- Ni: PBE magnetic moment 0.67 μB/atom [observed: saturation moment per atom = 0.6 μB (bulk)]
- Li3Cr2Zn3 [P4mm], +1% biaxial strain in the (001) plane: LDA magnetic moment 0.95 μB/atom
- ordered NiCd₀.₅Zn₀.₅O₂ [Cm]: PBE (remark: not the ground state) magnetic moment 0.50 μB/atom
- CoCu [Pmm2]: PBE magnetic moment 0.78 μB/atom
- Sr₂MnFeO₅ [Fmmm]: PBE+U magnetic moment 0.11 μB/atom
- EuTlSSe [R3m]: revPBE magnetic moment 1.53 μB/atom
- NiCu [C2/m]: PBE magnetic moment 0.12 μB/atom
- LiMn2Ge3 [I41/amd]: PBE magnetic moment 0.00 μB/atom
- Co₃Mn₂S₂ [R3̄m], -4.5% biaxial strain in the (0001) plane: LDA magnetic moment 1.01 μB/atom
- CdCo₄O₅ [I4̄m2]: PBEsol magnetic moment 1.06 μB/atom
- NiFe [Pm3̄m]: WC magnetic moment 1.74 μB/atom [observed: Fe0.5Ni0.5 (alloy, Fm-3m): saturation moment per atom = 1.69 μB (experimental value quoted from Swartzendruber et al.)]
- La₂RuBiO₆ [Fm3̄m]: r²SCAN magnetic moment 0.10 μB/atom